formula  space group  case  experimental value  theory  average volume per atom [Å³ per atom]
Cu₂Co₃Ni₃  P-4m2  -  -  EAM (force field)  11
Pt₂PdNiGe₄  Pm  at 1.5 GPa  -  PET-OMat-S (machine-learned potential)  16
w-boron nitride  P6₃mc  -  BN (F-43m): volume = 5.91 Å³/atom (diffraction)  MACE-MPA-0 (machine-learned potential)  6
Sc5InAlN7  Cm  -0.8% biaxial strain in the (001) plane  -  PBEsol  11
Sr2MnO4  I4/mmm  -  volume = 12.80 Å³/atom (diffraction)  PET-OMat-S (machine-learned potential)  13
SnSiC₂  P-4m2  -  -  MACE-MPA-0 (machine-learned potential)  13
LuScO2Br2  P4mm  -1.2% biaxial strain in the (001) plane  -  SevenNet-l3i5+D3(BJ) (machine-learned potential)  18
In₄AlP₃Sb₂  R3m  -  -  PBEsol  28
AuAg2AsO4  I-42m  -  -  PBE  15
B2 TiRh  -  -  TiRh (P4/mmm): volume = 14.60 Å³/atom (diffraction)  PBEsol  14
Cu₂PbTiO₄  I-4m2  at 20 GPa  -  PBEsol  11
Ta₅Ge₃  I4/mcm  -  -  PET-OMat-S (machine-learned potential)  17